{"compound": "LiMgNaO4", "space_group": "#74", "method": "r2SCANh", "calculated energy gap [eV]": 2.96}
{"compound": "SSc", "space_group": "#187", "method": "r2SCAN meta-GGA", "calculated energy gap [eV]": 0.00, "lab value": "SSc (Fm-3m): band gap 0 eV (metallic, no gap)"}
{"compound": "Sn2O3", "space_group": "R-3", "method": "HSEsol", "calculated energy gap [eV]": 3.38}
{"compound": "GeP", "space_group": "#84", "method": "r2SCAN meta-GGA", "calculated energy gap [eV]": 0.32, "lab value": "GeP (C2/m): band gap 0.9 eV"}
{"compound": "HOTm", "space_group": "#14", "method": "r2SCAN meta-GGA", "remark": "4f levels left out", "calculated energy gap [eV]": 4.11}
{"compound": "Hg3O12SrTi4", "space_group": "#12", "method": "r2SCAN meta-GGA", "calculated energy gap [eV]": 2.22}
{"compound": "BaBiCs3Te3Zr", "space_group": "#14", "method": "HSE06 hybrid DFT", "calculated energy gap [eV]": 2.08}
{"compound": "CoPt2", "space_group": "#164", "method": "r2SCAN meta-GGA", "calculated energy gap [eV]": 0.00}
{"compound": "HN3Na", "space_group": "#1", "method": "HSEsol", "calculated energy gap [eV]": 4.47}
{"compound": "MoO12Sm5Ta", "space_group": "#5", "method": "HSE06 hybrid DFT", "remark": "4f levels left out", "calculated energy gap [eV]": 2.40}
{"compound": "ordered Mg0.25Zn0.75O", "space_group": "#221", "method": "DD-r2SCANH with spin-orbit coupling", "calculated energy gap [eV]": 4.06, "lab value": "Mg0.25Zn0.75O (alloy, wurtzite, P63mc): band gap 3.8 eV (film, 300 K, optical absorption)"}
{"compound": "Li2CuVS4", "space_group": "P-42m", "method": "HSE06 hybrid DFT", "calculated energy gap [eV]": 2.36}
{"compound": "Ca3SnTe4", "space_group": "#63", "method": "r2SCAN+rVV10", "calculated energy gap [eV]": 0.43}
{"compound": "Hf3Ti2Nb5O15N5", "space_group": "P21", "method": "HSE06 hybrid DFT", "calculated energy gap [eV]": 3.65}
{"compound": "O2Te", "space_group": "#113", "method": "HSE06 hybrid DFT", "calculated energy gap [eV]": 4.18, "lab value": "O2Te (amorphous): optical gap 3.79 eV (bulk glass)"}
{"compound": "Ag2HfO3", "space_group": "#161", "method": "r2SCAN meta-GGA", "calculated energy gap [eV]": 1.66}
{"compound": "Cd5Cs4Cu2S8", "space_group": "#5", "method": "HSE06 hybrid DFT", "calculated energy gap [eV]": 2.39}
{"compound": "GdLu3O6", "space_group": "#73", "method": "HSE06 hybrid DFT", "calculated energy gap [eV]": 5.15}
{"compound": "Mg2SeS", "space_group": "P-4m2", "method": "DD-r2SCANH with spin-orbit coupling", "calculated energy gap [eV]": 4.74}
{"compound": "Ga2HgSe2", "space_group": "#194", "method": "HSE06+D3", "calculated energy gap [eV]": 0.18}
{"compound": "Hf2N2O", "space_group": "#1", "method": "DD-r2SCANH with spin-orbit coupling", "calculated energy gap [eV]": 3.38}
{"compound": "CdGeTe2", "space_group": "#156", "method": "r2SCAN+rVV10", "calculated energy gap [eV]": 1.20}
{"compound": "CuP3Sr", "space_group": "#19", "method": "HSE06 hybrid DFT", "calculated energy gap [eV]": 1.35}
{"compound": "Al3CuP2Se2", "space_group": "#115", "method": "HSE06 hybrid DFT", "calculated energy gap [eV]": 1.89}